r2SCAN run on Sc4Fe (I4/m, No. 87) finished: volume = 21.0 Å³/atom
PET-OMat-S (machine-learned potential) run on CsKCu2C4 (P4/mmm, No. 123), (001) biaxial strain, ε = +1% finished: volume = 27.0 Å³/atom
PET-OMat-S (machine-learned potential) run on Sn3PbSe2Te2 (Fmm2) finished: volume = 31.9 Å³/atom
PBEsol run on InGa6As6Sb (R3m, No. 160), at p = 6 GPa finished: volume = 22.4 Å³/atom
PET-OMat-S (machine-learned potential) run on HfMoW2Si4 (Pmmm) finished: volume = 15.3 Å³/atom
r2SCAN run on Ti3Ga (I4/mmm, No. 139) finished: volume = 16.2 Å³/atom [experiment: Ti3Ga (P63/mmc): volume 16.54 Å³/atom (diffraction)]
MACE-MPA-0 (machine-learned potential) run on Pt2NiAgAl6 (P3m1, No. 156) finished: volume = 15.9 Å³/atom
LDA run on AuS (C2/m, No. 12) (remark: doubtful: it relaxed to a cell whose proportions differ from the given one's by over 8%) finished: volume = 19.0 Å³/atom
Stillinger-Weber (force field) run on HgZnSSe (R3m, No. 160), (0001) biaxial strain, ε = +1.5% finished: volume = 24.2 Å³/atom
PBEsol run on WNi5PtCu5 (Cm, No. 8), at p = 2.5 GPa finished: volume = 11.5 Å³/atom
PBEsol run on LaPt4ZnGa2 (R-3m, No. 166) finished: volume = 17.3 Å³/atom
r2SCAN run on CdCuO2 (I-42d, No. 122) finished: volume = 13.7 Å³/atom
r2SCAN run on Cd2MnReO6 (Fm-3m) (remark: doubtful) finished: volume = 11.7 Å³/atom
PBEsol run on CrPt2Cd (P4/mmm) finished: volume = 15.1 Å³/atom
LDA run on NbW4Co5 (P4/mmm, No. 123) finished: volume = 12.8 Å³/atom
OFR2 run on ThCr2Si2-type BaPd2As2, at p = 1.5 GPa finished: volume = 20.4 Å³/atom